DFT results

AlB2-type YB2, Sc_Y defect, 1 of 8 replaced
functional: PBE
substitution energy: -0.52 eV

Mg3Pb3S5Se [P3m1, #156], Ga_Pb defect (site 3 of 3), 1 of 12 replaced
functional: PBEsol
remark: doubtful: the moment doesn't fit the electron count, so bands are partly filled on this k-mesh
net spin moment of the cell: 0.632 μB
largest spin moment on one atom: 0.141 μB

löllingite (FeAs2)
functional: PBEsol
lattice constant a: 5.254 Å
lattice constant b: 5.914 Å
lattice constant c: 2.841 Å
experimental value: a = 5.301, b = 5.986, c = 2.882 Å (diffraction, on the paper's own axes)

Cr2Cl3Br3 [R3, #146], atomically thin sheet, 1 layer thick
functional: rev-vdW-DF2
net moment: 0.75 μB/atom

cubic SrTiO3
functional: PBEsol
volume: 11.8 Å³/atom
experimental value: volume = 11.91 Å³/atom (diffraction)

Ca3PbF8 [Pm-3m], Cl substituting for F, 1 in 16
functional: SevenNet-0 (machine-learned potential)
substitution energy: 2.81 eV

fcc Sc
functional: r²SCAN
density of states within about 0.4 eV of the Fermi level: 1.808 states/eV per atom
shear modulus (Hill average): 17.65 GPa
Young's modulus (Hill average): 47.55 GPa
elastic constant C11: 61.78 GPa
elastic constant C12: 46.74 GPa
elastic constant C44: 30.88 GPa
experimental value: Sc (hexagonal, P63/mmc): shear modulus = 29.1 GPa; Sc (α, P63/mmc): Young's modulus = 74.4 GPa (300 K)

CsSbO3 [Pm-3m]
functional: LDA
bulk modulus: 141 GPa

Mg6SiGe2 [Immm, #71], (001) surface plane, t_film = 13.5 Å
functional: r²SCAN
ionization energy: 4.03 eV

sphalerite (ZnS), (110) surface plane, t_film = 15.4 Å
functional: PBE
computed band gap: 2.23 eV
experimental value: bulk ZnS (zincblende, F-43m): band gap = 3.7 eV (300 K)

Y2ScInN4 [R-3m], neutral Sc-on-Y antisite, 32-atom cell
functional: PBE
mean outward shift of the defect site's first shell of neighbours: -0.066 Å
largest shift of a host atom: 0.069 Å

ZrO2 [Ccce, #68], Nb_Zr defect, biaxial ε∥ = +2% on (110), doping level 1/8
functional: LDA
net spin moment of the cell: 0.998 μB
largest spin moment on one atom: 0.683 μB

TaAl, slab model of the (110) surface, approximately 12 Å thick, {100} in cubic notation
functional: LDA
density of states within about 0.2 eV of the Fermi level: 0.554 states/eV per atom

InP [P63/mmc, #194], (10-10) surface plane, t_film = 6.7 Å
functional: PET-OMat-S (machine-learned potential)
surface energy: 0.48 J/m2
experimental value: InP (F-43m): surface energy = 0.86 J/m² (single crystal, (110) face, indentation bend fracture)

Nb2ZrTiO8 [I4/mmm]
functional: WC
largest spin moment on one atom: 0.509 μB

α-AlF3, Ga_Al defect, 1 of 8 replaced
functional: r²SCAN
remark: doubtful
substitution energy: 4.12 eV

Fe3Ni2 [C2/m, #12], (100) surface plane, t_film = 5.7 Å
functional: PBEsol
work function: 4.71 eV

LiAg2Cd [Fm-3m], (110) surface, 4.6 Å film
functional: r2SCAN+D4
remark: doubtful
density of states within about 0.2 eV of the Fermi level: 0.352 states/eV per atom

B2 LiHg, (110) surface plane, t_film = 11.5 Å
functional: PBEsol
density of states within about 0.2 eV of the Fermi level: 0.387 states/eV per atom

ZrTi3O8 [I-42m, #121]
functional: LDA
remark: doubtful: the cell and its end members may not have kept one structure
energy of mixing from ZrO2 and TiO2 in the P42/nmc structure: -2.116 meV/atom

NbWHfTiO8 [Pm, #6]
functional: r2SCAN+rVV10
remark: doubtful: it includes the strain energy of another functional's geometry
energy of formation: -2.95 eV/atom

InAl3O6 [Cm]
functional: PBEsol
hole mass (harmonic mean over directions): 2.829 m_e

YAlN2 [R-3m, #166]
functional: BLYP
remark: doubtful: it includes the strain energy of another functional's geometry
energy of formation: -1.25 eV/atom

SrYCoO4 [I4mm]
functional: PBEsol
density of states within about 0.4 eV of the Fermi level: 0.273 states/eV per atom

TaW2Si6 [C2/m, #12], (100) surface plane, t_film = 4.0 Å
functional: PBEsol
computed band gap: 0.00 eV

Ga2TeSe [R3m, #160]
functional: SCAN
computed band gap: 0.52 eV
experimental value: GaTe0.5Se0.5 (alloy, monoclinic, C2/m): band gap = 1.8 eV (nanostructure, photoluminescence)

Na2CdCl4 [Pbam, #55]
functional: SevenNet-l3i5 (machine-learned potential)
volume: 24.6 Å³/atom

Ga2AlAs3 [P3m1, #156], Ga_As^{×} defect (next to 1 Al and 3 Ga), 54-atom supercell
functional: PBE
remark: doubtful
net spin moment of the cell: 0.264 μB
largest spin moment on one atom: 0.028 μB

Na3AsSe3 [P213, #198], Si_As defect, 1 of 4 replaced
functional: AM05
net spin moment of the cell: 1 μB
largest spin moment on one atom: 0.189 μB

ZrTiSi2 [Pmc21, #26]
functional: SevenNet-l3i5 (machine-learned potential)
volume: 16.6 Å³/atom

NbWSi4 [C2/m, #12], (100) surface plane, t_film = 12.0 Å
functional: PBEsol
work function: 4.30 eV

TiSiO4 [P2, #3]
functional: PBE
lattice constant a: 5.502 Å
lattice constant b: 5.968 Å
lattice constant c: 9.288 Å